DFT results

Calculations on orthorhombic PdPtW in Imm2 (-3.6% biaxial strain in the (001) plane) with EAM (force field) yield a cell volume per atom of 15.8 Å³ per atom.
With DFT-PBE, we obtain for tetragonal lead(II) titanate in P4mm a cell volume per atom of 14.1 Å³ per atom. In experiments on it, the volume is 12.67 Å³/atom (158 K, diffraction).